Computed values

Calculations on Sn2SiC3 (space group Imm2, orthorhombic) with PET-OMAD-S (machine-learned potential) yield a volume per atom of 14 Å³ per atom.

With HSE06 hybrid DFT, we obtain for ordered In0.2Al0.8Sb (space group Cm, monoclinic) a volume per atom of 30 Å³ per atom.

Calculations on GaSi5 (space group P-3m1, trigonal) with DFT (PBEsol) yield a volume per atom of 15 Å³ per atom.

Calculations on MgSi2O5 (space group Cmcm, orthorhombic) with HSE06 hybrid DFT yield a volume per atom of 9 Å³ per atom.

Calculations on Sn2ZrS3Se3 (space group P3m1, trigonal) (pressure: 2 GPa) with sX-LDA yield a volume per atom of 22 Å³ per atom.

Calculations on ordered CaS0.5Se0.5 (space group P-4m2, tetragonal) with DFT (PBEsol) yield a volume per atom of 32 Å³ per atom.

Calculations on NbAsS (space group Immm) (-1.5% uniaxial strain along [001]) with DFT (PBEsol) yield a volume per atom of 17 Å³ per atom.

With r2SCAN meta-GGA, we obtain for BaCu2HfS4 (space group I222, orthorhombic) (-2.4% axial strain in the [100] direction) a volume per atom of 24 Å³ per atom.

Calculations on PbRuTeO6 (space group P312, trigonal) (-1% biaxial strain parallel to (0001)) with SevenNet-0 (machine-learned potential) yield a volume per atom of 15 Å³ per atom.

Calculations on Al2BP3 (space group I-4m2, tetragonal) with PET-OMAD-S (machine-learned potential) yield a volume per atom of 17 Å³ per atom.

With HSE06 hybrid DFT, we obtain for In2Al3N2Sb3 (space group R3m, rhombohedral) a volume per atom of 23 Å³ per atom.

Calculations on Zr3C2 (space group R-3c, rhombohedral) with SCAN+rVV10 yield a volume per atom of 15 Å³ per atom.

With r2SCAN meta-GGA, we obtain for Zr2TiNb6 (space group Fmmm, orthorhombic) a volume per atom of 19 Å³ per atom.

With r2SCAN meta-GGA, we obtain for SrYAuSe3 (space group Cmcm, orthorhombic) a volume per atom of 26 Å³ per atom.

Calculations on Cu2ZnHfSe4 (space group I-4, tetragonal) with mBEEF yield a volume per atom of 23 Å³ per atom.

With DFT (PBEsol), we obtain for CaRhZn (space group Imma) a volume per atom of 18 Å³ per atom.

With TM, we obtain for NbRu (space group Cmmm) a volume per atom of 16 Å³ per atom. When NbRu (P4/mmm) is measured, the volume is 15.21 Å³/atom (diffraction).

Calculations on ordered In0.2Ga0.6Al0.2Sb (space group R3m, rhombohedral) (+2% biaxial strain parallel to (0001)) with HISS yield a volume per atom of 31 Å³ per atom.

Calculations on ZrNbVN3 (space group P6_322, hexagonal) with MS-B86bl yield a volume per atom of 11 Å³ per atom.

Calculations on ordered AgAlSe1.5Te0.5 (space group C2, monoclinic) with PET-OMAD-S (machine-learned potential) yield a volume per atom of 25 Å³ per atom.

With DFT (PBEsol), we obtain for LaIrAsO (space group P4/nmm) a volume per atom of 18 Å³ per atom.

With r2SCAN meta-GGA, we obtain for ScLiSSe (space group R3m) a volume per atom of 21 Å³ per atom.

With HSE06 hybrid DFT, we obtain for Y2PdGe (space group Amm2) a volume per atom of 23 Å³ per atom.

Calculations on YHfPt4Si2 (space group P-6m2) with BEEF-vdW yield a volume per atom of 18 Å³ per atom.

Calculations on La6AsP3Se2 (space group C2, monoclinic) (+0.8% biaxial strain parallel to (100)) with DFT (PBEsol) yield a volume per atom of 27 Å³ per atom.

With DFT (PBEsol), we obtain for MgPd5P (space group P4/mmm, tetragonal) a volume per atom of 15 Å³ per atom.

With MS0, we obtain for LaAu2Si2 (space group Fmmm) a volume per atom of 19 Å³ per atom. Experiment gives LaAu2Si2 (I4/mmm) a volume of 19.15 Å³/atom (diffraction).

With r2SCAN+D3(BJ)+SOC, we obtain for LiMgAuSe2 (space group Pccm, orthorhombic) a volume per atom of 22 Å³ per atom.

Calculations on Au2CuIn (space group I4/mmm, tetragonal) with r2SCAN meta-GGA yield a volume per atom of 17 Å³ per atom.

Calculations on CsLaS2O8 (space group P-3m1, trigonal) with DFT (PBEsol) yield a volume per atom of 20 Å³ per atom. Experiment gives CsLaS2O8 (P21/c) a volume of 15.53 Å³/atom (diffraction).

With r2SCAN meta-GGA, we obtain for Rb2AgBiCl6 (space group Fm-3m, cubic) a volume per atom of 31 Å³ per atom.

Calculations on Sr4As2ClBr (space group P2/m) (-1% biaxial strain in the (100) plane) with DFT (PBEsol) yield a volume per atom of 31 Å³ per atom.